Computed values

Mn2LaSiN in Cmcm, (100) facet, 7.6 Å slab | N12 (remark: not the ground state; doubtful: it includes the strain energy of another functional's geometry) | surface energy: 2.05 J/m2
AlCaB3O7 in Cmme | TASK | calculated widest gap near the Fermi level: 7.649 eV | calculated gap between filled and empty levels: 7.649 eV
CoK3N6O12 in Fm-3, neutral K monovacancy (V(K)) (site 2 of 2), 44-atom simulation cell | DFT-r2SCAN | mean outward shift of the defect site's first shell of neighbours: 0.134 Å | largest shift of a host atom: 0.207 Å
Al3TaLaSr3O12 in Amm2, Ga incorporated on the Al sublattice (Ga(Al)) (site 2 of 2), 1 out of 6 | DFT-r2SCAN | substitution energy: 3.25 eV
intermetallic Hf3RhCo2 in P4/mmm, neutral Co on the Hf site (Co(Hf)) (8-fold site), relative to the pure elements, supercell of 24 atoms | PET-OMat-S (machine-learned potential) | formation energy: 1.50 eV
titanium(II) bromide (TiBr2) in C2/m, ultrathin sheet, layer count 1 | HSE06+D3 | ionization potential: 4.82 eV
orthorhombic BeSiN2 in Pna21, Pt substituting for Si, 1 in 8 | DFT-HSE06 | lattice constant a: 5.104 Å | lattice constant b: 5.745 Å | lattice constant c: 4.639 Å | mean distance from the doped site to its 4 nearest neighbours: 1.994 Å | change in volume per atom: 2.659 %
B2 FeCo in Pm-3m, As incorporated on the Co sublattice (As(Co)), 1 out of 16 | DFT-PBEsol | density of states within about 0.4 eV of the Fermi level: 0.882 states/eV per atom | spin polarisation near the Fermi level: -57.38 % | net spin moment of the cell: 66.9 μB | largest spin moment on one atom: 2.674 μB
magnesium cadmium zinc oxide Mg2CdZn4O7 in R3m, neutral O monovacancy (V(O)) (site 2 of 7), 42-atom simulation cell | DFT-HSE06 | calculated widest gap near the Fermi level: 1.269 eV | calculated gap between filled and empty levels: 1.269 eV
WSTe in Pm, ultrathin sheet, 2 monolayers | HSE06+D3 (remark: doubtful) | hole mass (harmonic mean over directions): 1.044 m_e
lanthanum zinc arsenide LaZn2As2, (10-11) slab, ~10 Å thick, indexed on the ordered crystal's axes, outermost Zn replaced by Mg | DFT-HSE06 | work function: 2.68 eV
I in C2, Te substituting for I (site 3 of 4), 1 in 24 | r²SCAN+D3(BJ) | calculated gap between filled and empty levels: 0.400 eV
Hf2Ni2Si3 in P21/m | DFT-HSE06 | density of states within about 0.4 eV of the Fermi level: 0.276 states/eV per atom
thallium nickel gallium fluoride TlNiGaF6 in P312, (11-20) facet, 10.4 Å slab | DFT-r2SCAN | ionization potential: 6.94 eV
scandium bismuth telluride ScBiTe3 in R3m | rVV10 | elastic constant C13: 20.86 GPa | elastic constant C33: 50.36 GPa | elastic constant C44: 20.06 GPa | Poisson's ratio (Hill average): 0.259
Ag7Te3Se in Cm, neutral Te on the Ag site (Te(Ag)) (site 2 of 5), relative to the pure elements, supercell of 33 atoms | OFR2 (remark: doubtful: it includes the strain energy of another functional's geometry) | formation energy: 1.08 eV
Zr6FeNi in Fmmm | DFT-PBEsol | magnetic moment: 0.04 μB/atom
vanadyl molybdate (VMoO5) in P4/n | optB88-vdW | largest spin moment on one atom: 0.856 μB [experiment: ordered moment = 0.41 μB (for V, 2 K, neutron powder diffraction)]
Au2CuZn4 in R-3m, neutral Cu vacancy, 28-atom cell, from the pure elements | PET-MAD-S 1.6 (machine-learned potential) | formation energy: 0.33 eV
intermetallic MgZrPdCu in F-43m, neutral Pd on the Mg site (Pd(Mg)), 32-atom simulation cell | HSE03 | density of states within about 0.4 eV of the Fermi level: 0.620 states/eV per atom
strontium iridium germanide SrIrGe2 in C2/c, Na incorporated on the Sr sublattice (Na(Sr)), 1 out of 8 | DFT-r2SCAN | substitution energy: 1.83 eV
intermetallic ZrMnPt2 in I4/mmm, (100) facet, 10.0 Å slab | DFT-r2SCAN | mean distance to the nearest neighbour: 2.770 Å | distance between the film's outermost nuclei: 8.921 Å | shortest distance between two atoms: 2.672 Å
ordered Cd0.75Hg0.25Se in Pmc21, neutral Hg on the Cd site (Hg(Cd)) (site 1 of 2), relative to the pure elements, supercell of 32 atoms | DFT (LDA) (remark: doubtful: it includes the strain energy of another functional's geometry) | formation energy: 0.68 eV
Cs2TeO2F4 in C2/m | MS-PBEl | electron effective mass: 0.91 m_e